Computed values

crystal & space group & case & functional & remark & ε$_s$ & experiment \\
\hline
alpha-gallium oxide & R-3c & -2.4% equibiaxial strain in (0001) & DFT-PBEsol & - & 14 & Ga2O3 (alpha, corundum, R-3c): static permittivity 12.14 (film, in the basal plane, 300 K, infrared ellipsometry with LST relation) \\
Sr$_2$BN$_2$Br & R-3m & -3% equibiaxial strain in (0001) & DFT-PBEsol & - & 8 & - \\
cubic strontium titanate & - & under 10 GPa & DFT-PBEsol & - & 178 & SrTiO3 (cubic, Pm-3m) at ambient pressure: static permittivity 310 \\
Li2PNO2 & Cmc21 & - & DFT-PBEsol & - & 6 & - \\
BeZnS2 & P3m1 & -3% biaxial strain in the (0001) plane & DFT-PBE & - & 8 & - \\
Mg$_2$ZnO$_3$ & P-3m1 & +2% equibiaxial strain in (0001) & DFT-PBEsol & - & 9 & - \\
RbYOS & Pmm2 & - & DFT-PBEsol & - & 7 & - \\
MgZnSSe & Pmm2 & -1% uniaxial strain along [001] & DFT-PBE & - & 9 & - \\
ZnO (zinc oxide) & - & uniaxially strained by -0.5% along [0001] & DFT-PBE & doubtful & 11 & unstrained ZnO (P63mc): static permittivity 8.75 \\
A-type Y2O3 & P-3m1 & +1.5% shear strain between [11-20] and [0001] & DFT-PBEsol & - & 19 & unstrained Y2O3 (Ia-3): static permittivity 15 (approximate value) \\
CdCl$_2$ (cadmium chloride) & R-3m & +2% equibiaxial strain in (0001) & PBE+D3(BJ) & - & 7 & - \\
HfO2 & P42/nmc & at 8 GPa & DFT-PBE & doubtful & 50 & HfO2 (phase not stated) at ambient pressure: static permittivity 25 (298 K) \\
α-magnesium chloride & R-3m & +2% equibiaxial strain in (0001) & PBE+D3(BJ) & - & 6 & - \\
Li$_3$P (lithium phosphide) & P6/mmm & - & DFT-PBE & - & 8 & - \\
ordered Cd$_{0.5}$Zn$_{0.5}$S & P-4m2 & - & DFT-PBE & - & 10 & - \\
LaLuO$_3$ (lanthanum lutetium oxide) & P3m1 & -1% equibiaxial strain in (0001) & DFT-PBEsol & - & 20 & unstrained LaLuO3 (perovskite, Pnma): static permittivity 22 (single crystal) \\
Na$_3$Cl$_2$I & P-3m1 & +0.8% equibiaxial strain in (0001) & DFT-PBE & - & 8 & - \\
α-quartz germanium dioxide & P3$_2$21 & uniaxially strained by +0.75% along [1-100] & DFT-PBEsol & - & 6 & unstrained GeO2 (P42/mnm): static permittivity 14.5 (single crystal, in the basal plane, infrared reflectance) \\
Mg$_6$S$_5$Se & P3m1 & - & DFT-PBEsol & - & 7 & - \\
orthorhombic perovskite barium zirconium sulfide & - & +3% biaxial strain parallel to (100), zero out-of-plane strain & DFT-r2SCAN & doubtful & 47 & unstrained BaZrS3 (distorted perovskite (GdFeO3 type), Pnma): static permittivity 80 (single crystal, impedance spectroscopy) \\
Ti$_2$N$_2$O & I4/mmm & - & DFT-PBEsol & doubtful & 33 & - \\
InAlP2 & P3m1 & - & DFT-PBE & - & 12 & - \\
orthorhombic perovskite scandium aluminate & - & +2.4% equibiaxial strain in (001) & DFT-PBE & - & 21 & - \\
CsCl (cesium chloride) & Pm-3m & -1.5% equibiaxial strain in (110) & DFT-PBE & - & 10 & unstrained CsCl (Pm-3m): static permittivity 7.2 (table mostly at 300 K) \\